Calculated properties

Task: estimate the r2SCAN, from the optical spectrum result for Ti2Pd3Pt3 [P63/mmc] (wavelength: 633, thickness: 10).
Answer: plasma frequency of the Drude term 1.60 eV

Q: What does r2SCAN+D4 give for antimony(III) oxyfluoride (SbOF) [Pbcm, orthorhombic]?
A: The formation enthalpy is -1.88 eV atom⁻¹.

Q: What does HSE06 give for SnRb<sub>2</sub>Cl<sub>4</sub> [C2/m, monoclinic]?
A: The theoretical energy band gap is 3.40 eV.

Task: estimate the a calculation of masses (PBEsol's bands fitted to HSE06's, without spin-orbit coupling) result for Cd<sub>2</sub>GeSe<sub>4</sub> [I-42m, tetragonal].
Answer: HSE06 conduction-band complexity factor 1.0, electron density-of-states effective mass (HSE06) 0.20 m0, minimum eigenvalue of the electron effective mass tensor at the HSE06 level 0.18 m0, HSE06 electron effective mass along the heaviest direction 0.29 m0, HSE06 minimum direct CB1–CB2 splitting near the CBM 1.28 eV and assured n-type complexity factor calculated with the HSE06 hybrid functional 1.0

Q: What does HSE06 give for Zr<sub>2</sub>PdS<sub>4</sub> [Pm, monoclinic]?
A: The theoretical energy band gap is 0.85 eV.

Task: estimate the r2SCAN+rVV10 with independent particles and HSE06's gap result for K<sub>3</sub>P<sub>4</sub>F<sub>3</sub> [P2/m, monoclinic].
Answer: independent-particle electronic dielectric constant 6.46, spread of the absorption onset energy E<sub>onset</sub> between polarisations 0.99 eV, theoretical maximum solar cell efficiency for a film 500 nm thick 26.6 % and α at λ = 589 nm 7.12 per μm

Q: What does r2SCAN+U give for VMnO<sub>3</sub> [P-1, triclinic]?
A: The formation enthalpy is -2.33 eV atom⁻¹.

Q: What does r2SCAN give for AgNaBr<sub>2</sub> [Pmmn, orthorhombic]?
A: The density is 3.98 g/cm3, the E<sub>hull</sub> (compound itself excluded from the hull) is 46 meV/atom and the cohesive energy E<sub>c</sub> is 2.74 eV atom⁻¹.

Q: What does r2SCAN+rVV10 give for BaCu2P2 [I4/mmm]?
A: The plasma frequency anisotropy ω<sub>p</sub>,mid/ω<sub>p</sub>,max along the principal axes is 1.

Task: estimate the anisotropic Eliashberg theory in r2SCAN result for Sc<sub>4</sub>TbS<sub>5</sub> [R-3m, rhombohedral].
Answer: anisotropic Eliashberg T<sub>c</sub> (r2SCAN) 8.1 K

Q: What does r2SCAN give for Pb<sub>2</sub>OClF [Cmme, orthorhombic]?
A: The formation enthalpy is -1.77 eV atom⁻¹.

Q: What does r2SCAN give for GaCu<sub>2</sub>Ho<sub>2</sub>Si [P3m1, trigonal]?
A: The V/N is 18.5 Å³/atom.

Q: What does r2SCAN give for orthorhombic AlPdY?
A: The net magnetization is 0.00 Bohr magnetons per atom.

Q: What does r2SCAN+rVV10 give for sodium hydrogen selenide (NaHSe) [R3m, rhombohedral]?
A: The net magnetization is 0.00 Bohr magnetons per atom.

Q: What does r2SCAN give for Nb<sub>3</sub>Al<sub>2</sub>Li<sub>3</sub>O<sub>12</sub> [R-3, rhombohedral]?
A: The V/N is 9.6 Å³/atom.

Task: estimate the HSE06 result for InCd<sub>2</sub>YS<sub>4</sub> [R-3m, rhombohedral].
Answer: net magnetization 0.00 Bohr magnetons per atom

Q: What does a learned potential, which relaxed it where DFT didn't give for La<sub>3</sub>B<sub>2</sub>N<sub>3</sub> [P-1, triclinic]?
A: The MLFF-relaxed volume is 16.41 Å³/atom, the ML-potential formation energy at its own relaxed geometry is -1.046 eV atom⁻¹ and the ΔE<sub>hull</sub> from MLFF-only structural relaxation is 230 meV/atom.

Task: estimate the r2SCAN, of the electrons alone, at long wavelengths result for Pr<sub>4</sub>O<sub>4</sub>Se<sub>3</sub> [Amm2, orthorhombic].
Answer: refractive index 2.677 and Δn 1.116

Q: What does r2SCAN, from the Fermi surface give for BiNa<sub>2</sub>Sb [Fm-3m, cubic]?
A: The average plasma frequency is 8.46 eV.

Q: What does r2SCAN+D4 give for LiH<sub>2</sub>SI [Pmma, orthorhombic]?
A: The V/N is 19.7 Å³/atom.

Q: What does r2SCAN give for GaMg<sub>2</sub> [I4<sub>1</sub>/amd, tetragonal]?
A: The density is 3.35 g/cm3, the E<sub>hull</sub> (compound itself excluded from the hull) is 68 meV/atom, the cohesive energy E<sub>c</sub> is 2.17 eV atom⁻¹ and the Fermi-level density of states is 0.30 per eV per atom.
As measured, GaMg2 (P-62c) has a density of 3.25 g/cm³ (single crystal, X-ray density).

Q: What does r2SCAN+rVV10 give for copper(I) vanadate (Cu<sub>3</sub>VO<sub>4</sub>) [I-42m, tetragonal]?
A: The density is 5.59 g/cm3, the E<sub>hull</sub> (compound itself excluded from the hull) is 67 meV/atom and the cohesive energy E<sub>c</sub> is 4.95 eV atom⁻¹.

Q: What does PBEsol give for MgSiH<sub>6</sub> [R-3, rhombohedral]?
A: The theoretical energy band gap is 1.71 eV.

Q: What does r2SCAN+rVV10 give for LiCrSn2Se6 [C2/m]?
A: The theoretical E<sub>g</sub>^dir is 0.86 eV.

Task: estimate the r2SCAN+rVV10 result for K<sub>3</sub>BC<sub>2</sub>N<sub>2</sub> [Imm2, orthorhombic].
Answer: lowest optic-mode frequency ω<sub>opt</sub>,min 68 1/cm, highest Γ-point phonon frequency including LO–TO splitting 1944 1/cm, total bandwidth of hyperbolic dispersion 286 1/cm and lowest polar phonon frequency 85 1/cm

Q: What does r2SCAN give for Ba5Zr2O9 [P2/c]?
A: The formation enthalpy is -3.28 eV atom⁻¹.

Q: What does r2SCAN+rVV10, from the Fermi surface give for NiYC<sub>2</sub> [Amm2, orthorhombic]?
A: The average plasma frequency is 3.23 eV.

Q: What does r2SCAN give for CsRbPo₂O₅ [Amm2]?
A: The formation enthalpy is -1.29 eV atom⁻¹.

Q: What does r2SCAN give for Rh<sub>4</sub>As [Cmmm, orthorhombic]?
A: The density is 10.85 g/cm3, the E<sub>hull</sub> (compound itself excluded from the hull) is 195 meV/atom, the cohesive energy E<sub>c</sub> is 5.05 eV atom⁻¹ and the Fermi-level density of states is 1.20 per eV per atom.

Q: What does r2SCAN+rVV10 give for ScNaO<sub>2</sub> [Fd-3m, cubic]?
A: The V/N is 11.4 Å³/atom.
When ScNaO2 (R-3m) is measured, the volume is 11.77 Å³/atom (diffraction).

Q: What does r2SCAN give for NbMoO5(OH) [Pc] (remark: without LO-TO splitting)?
A: The maximum zone-center phonon frequency (no LO-TO splitting) is 3585 1/cm.

Q: What does r2SCAN+rVV10 give for alpha-lithium boron nitride?
A: The V/N is 9.2 Å³/atom.
In experiments on Li3BN2 (P42/mnm), the volume is 9.45 Å³/atom (diffraction).